DFT results

CHGNet 0.3.0 (machine-learned potential) predicts that Si2CGe [P3m1, #156] (+1.5% uniaxial strain along [1-100]) has a volume of 14.6 Å³/atom.

optB88-vdW gives epsilon-InSe a volume of 30.8 Å³/atom.

SevenNet-l3i5 (machine-learned potential) gives Ti3MoSi8 [C222] a volume of 14.1 Å³/atom.

DFT (r2SCAN) predicts that the lanthanum titanium bismuth oxide La3TiBi2O9 [Cmmm, #65] has a volume of 15.2 Å³/atom.

DFT-PBEsol predicts that beta-cristobalite SiO2 [I-42d, #122] has a volume of 13.6 Å³/atom. In experiments on SiO2 (P3221), the volume is 12.58 Å³/atom (298 K, diffraction).

MACE-MPA-0 (machine-learned potential) predicts that L21-AlNi2Ti has a volume of 12.7 Å³/atom.

DFT-PBE predicts that CsSbF6 [R-3, #148] has a volume of 19.0 Å³/atom. Experimentally, it has a volume of 18.62 Å³/atom (diffraction).

DFT-PBEsol predicts that Ga3P2As [P3m1, #156] has a volume of 20.9 Å³/atom.